fcc gold was studied in BLYP, where its elastic stiffness c44 equals 8.74 GPa, its Poisson's ratio (Voigt–Reuss–Hill average) equals 0.466, its longitudinal wave speed cL in a polycrystal equals 2.593 km/s, its speed of sound (shear waves, polycrystal) equals 0.653 km/s and its Debye temperature (elastic) equals 82.67 K. Measurements on it find a C44 of 42 GPa (fcc), a Poisson's ratio of 0.44 (293 K), a longitudinal speed of sound of 3240 m/s (293 K, hard drawn), a transverse speed of sound of 1.2 km/s (polycrystal, 295 K) and a Debye temperature of 170 K (fcc).
LuLaIr6B4 (P6/mmm) was studied in PET-OMat-S (machine-learned potential), where its elastic stiffness c44 equals 119.1 GPa.
Al4AsP3 (P-43m) was studied in DFT-PBE, where its elastic stiffness c44 equals 59.52 GPa, its Poisson's ratio (Voigt–Reuss–Hill average) equals 0.253, its empirical-model Hv equals 6.986 GPa, its longitudinal wave speed cL in a polycrystal equals 7.255 km/s, its speed of sound (shear waves, polycrystal) equals 4.174 km/s and its Debye temperature (elastic) equals 495.9 K.
Li4NaF5 (R-3m) was studied in PET-MAD-S 1.6 (machine-learned potential), where its elastic stiffness c44 equals 44.48 GPa.